DFT (r2SCAN) run on BaSr2CaRh (space group P4/mmm, No. 123) finished: DOS at the Fermi level = 0.55 per eV per atom
DFT (r2SCAN) run on Y5Cu4Al (space group P4/mmm, No. 123) finished: average QTAIM charge of Y = 1.48 e, average QTAIM charge of Cu = -1.50 e, average QTAIM charge of Al = -1.39 e
DFT (r2SCAN) run on Hf5NiSn3 (space group P63/mcm) finished: imaginary part of the dielectric constant due to interband transitions at 0.5 eV = 65, imaginary part of the dielectric constant due to interband transitions at 0.75 eV = 34, imaginary part of the dielectric constant due to interband transitions at 1 eV = 30, imaginary part of the dielectric constant due to interband transitions at 1.25 eV = 21, imaginary part of the dielectric constant due to interband transitions at 1.5 eV = 16, imaginary part of the dielectric constant due to interband transitions at 2 eV = 15
DFT (r2SCAN) run on Ho2ZrS5 (space group Pnma) finished: nearest-neighbour Zr–S distance = 2.52 Å, nearest-neighbour Ho–S distance = 2.78 Å
r²SCAN+rVV10 run on SrSn3Te4 (space group P4/mmm, No. 123) finished: average QTAIM charge of Sr = 1.45 e, average QTAIM charge of Sn = 0.71 e, average QTAIM charge of Te = -0.89 e
DFT (r2SCAN) run on C14H14N4O3S (space group P21, No. 4) finished: r2SCAN band gap without spin-orbit coupling = 2.85 eV
DFT (r2SCAN) run on Ru2NbAl (space group P4/mmm, No. 123) finished: average volume per atom = 14.5 Å3/atom [expt.: Ru2NbAl (Fm-3m): volume 14.43 Å³/atom (diffraction)]
r²SCAN shifted to the HSE06 gap run on ordered Ba0.25Sr0.75Cu2B2O6 (space group P222, No. 16) finished: index of refraction along a at a wavelength of 589 nm = 1.61, refractive index for 589 nm light polarised parallel to the b-axis = 1.82, refractive index at 589 nm for light polarized along c = 1.85
DFT (r2SCAN) run on Cs2RbPu3F12 (space group R-3m, No. 166) finished: effective density of states for holes at T = 300 K = 2e+21 per cm³, VB1–VB2 splitting in the spin channel of the VBM = 0.00 eV
r²SCAN+rVV10 run on Y10Bi3Sb3 (space group P-62m, No. 189) finished: nearest-neighbour Y–Sb distance = 3.06 Å, nearest-neighbour Y–Bi distance = 3.08 Å, minimum Y–Y interatomic distance = 3.12 Å
DFT (r2SCAN) run on NiPd2Zn3 (space group P4/mmm) finished: maximum ρλ over the transport axes = 12.2 ×10⁻¹⁶ Ω m²
DFT (r2SCAN) run on CaCuScTe2S (space group Cmcm, No. 63) finished: m_h* (∥ a) = 0.20 m_0, hole eff. mass (b direction) = 0.55 m_0, hole effective mass along c = 3.0 m_0